DFT results

Formula, Space group, Method, Volume per atom [Å³/atom], lab value
Th2PbC, P63/mmc, r2SCAN meta-GGA, 25.6, -
TlAgSe, Pnma, r2SCAN+rVV10, 24.1, volume = 25.11 Å³/atom (diffraction)
HgCdTeS, I212121, r2SCAN+rVV10, 29.6, -
In3AlSb4, P-43m, HSEsol, 32.5, -
Zr3AlO, Pm-3m, r2SCAN meta-GGA, 17.5, -
Si2Se, Cmcm, r2SCAN meta-GGA, 22.3, -
Hf4CO, P21/c, r2SCAN meta-GGA, 15.7, -
PbSiTe2, Pm, r2SCAN+rVV10, 31.5, -